| crystal | symmetry | system | method | remark | result | observed |
|---|---|---|---|---|---|---|
| Ca3W2N6 | No. 139 | (001) biaxial strain, ε = +1% | HSE06 | - | density of states within about 0.4 eV of the Fermi level 0.049 states/eV per atom | - |
| Cr3Pd7 | C2/m | spins ferromagnetic | r2SCAN | - | lattice constant a 14.07 Å; lattice constant b 3.967 Å; lattice constant c 5.492 Å; density 10.06 g/cm³; mean distance to the nearest neighbour 2.672 Å; β of the conventional cell 104.1 ° | - |
| HfTi2N | No. 65 | - | BLYP | - | density of states within about 0.2 eV of the Fermi level 0.475 states/eV per atom; mean Fermi velocity 3.409 10⁵ m/s | - |
| beta-MgMoO4 | No. 12 | - | SevenNet-l3i5 (machine-learned potential) | - | volume 14.0 Å³/atom | volume 13.23 Å³/atom (293 K, diffraction) |
| Ca4ZnCu5Al2 | No. 38 | - | PBEsol | - | volume 17.9 Å³/atom | - |
| YAgAl | No. 12 | - | LDA | - | density of states within about 0.2 eV of the Fermi level 0.592 states/eV per atom | - |
| MoRu | No. 166 | - | r2SCAN | - | density 11.17 g/cm³; mean distance to the nearest neighbour 2.746 Å; lattice constant a 2.746 Å; lattice constant c 13.45 Å; mean distance from the Ru site to its 12 nearest neighbours 2.746 Å | - |
| Y2Co6Al3B | No. 187 | - | MACE-MPA-0 (machine-learned potential) | - | energy of formation -0.36 eV/atom | - |
| V4N | Pm-3m | on the lattice of Mn4N | PBEsol | - | density of states within about 0.2 eV of the Fermi level 1.039 states/eV per atom; elastic constant C11 587.4 GPa; elastic constant C12 372.4 GPa; elastic constant C44 -20.25 GPa | - |
| Hf2ZrMoN2 | No. 38 | - | PBEsol | without LO-TO splitting | top optical phonon 621 cm-1 | - |
| Fe5Si2Ge | No. 139 | - | PBEsol | - | net moment 0.48 μB/atom | - |
| RbK4CuSb2 | No. 166 | - | PET-MAD-S 1.6 (machine-learned potential) | - | energy of formation -0.50 eV/atom | - |
| Cd2HgTe3 | No. 156 | - | r2SCAN | - | calculated band gap 0.39 eV | - |
| BaCo2Si | No. 194 | - | optB86b-vdW+SOC | - | net moment 0.35 μB/atom | - |
| CaNiO | No. 131 | in the CaNiN lattice | PBEsol | - | net moment 0.00 μB/atom | - |
| ordered TiGa0.75Al0.25 | No. 25 | in the Zr4Ga3Al lattice | optB86b-vdW | - | density of states within about 0.2 eV of the Fermi level 0.987 states/eV per atom | - |
| Pb3Ge3S2Se4 | No. 164 | - | SevenNet-l3i5 (machine-learned potential) | - | volume 25.5 Å³/atom | - |
| pyrite-type SiN2 | - | +2.4% [001] uniaxial strain, lateral dimensions fixed | r2SCAN | - | mean electron mass 0.62 m_e | - |
| CsRbPtCl4Br2 | I-4m2 | - | HSEsol | doubtful | hole mass (harmonic mean over directions) 1.413 m_e | - |
| Co2AgCu2In | No. 187 | - | PBEsol+DMFT | - | largest lasting moment of a d shell in the paramagnet 1.299 μB; largest instantaneous moment of a d shell 1.725 μB; mass enhancement of the quasiparticles 3.660 | - |
| ordered Si0.5Sn0.5 | No. 194 | - | r2SCAN | - | density of states within about 0.2 eV of the Fermi level 0.484 states/eV per atom; mean Fermi velocity 10.88 10⁵ m/s; energy relative to the P3m1 structure 347.3 meV/atom | - |
| CSe2 | No. 136 | - | HSE06+D3 | - | volume 35.5 Å³/atom | - |
| ε-TaN | No. 189 | +2% [1-100] uniaxial strain | LDA | doubtful: the average over energy may be far from the value at the Fermi level itself, and can even change the other way | density of states within about 0.2 eV of the Fermi level 0.108 states/eV per atom | - |
| TaPd2Cu | No. 69 | - | MACE-MPA-0 (machine-learned potential) | - | shear modulus (Hill average) 82.10 GPa; Young's modulus (Hill average) 216.2 GPa; elastic constant C11 257.0 GPa; elastic constant C12 171.9 GPa; elastic constant C13 154.7 GPa; elastic constant C33 291.2 GPa | - |
| C2F4 | No. 14 | - | BLYP+D3(BJ) | - | volume 12.2 Å³/atom | - |
| Rb2Al2PbSn | No. 99 | - | r2SCAN | doubtful | reflectance at 589 nm 54.29 %; extinction coefficient at 589 nm 3.032 | - |
| ordered Cd0.6Hg0.4Se0.2Te0.8 | No. 160 | - | r2SCAN | - | calculated band gap 0.22 eV | - |
| GdBi2O4Cl | P4/mmm | -3% biaxial strain in the (001) plane, other dimensions held | PBEsol | - | lowest optical phonon at the zone centre (negative if imaginary) 62.55 cm⁻¹ | - |
| MgAgScSe3 | No. 8 | - | HSE06 | - | calculated band gap 2.73 eV | - |
| KBe4As3 | No. 123 | - | PBEsol | - | volume 17.0 Å³/atom | - |
| BaCuSb | No. 194 | (10-10) biaxial strain, ε = +1% | CHGNet 0.3.0+D3(BJ) (machine-learned potential) | - | energy relative to the unstrained cell 0.676 meV/atom; mean in-plane stress, positive in tension 0.404 GPa | - |
| C6H8N2O2S | No. 14 | - | HISS | - | calculated band gap 4.47 eV | - |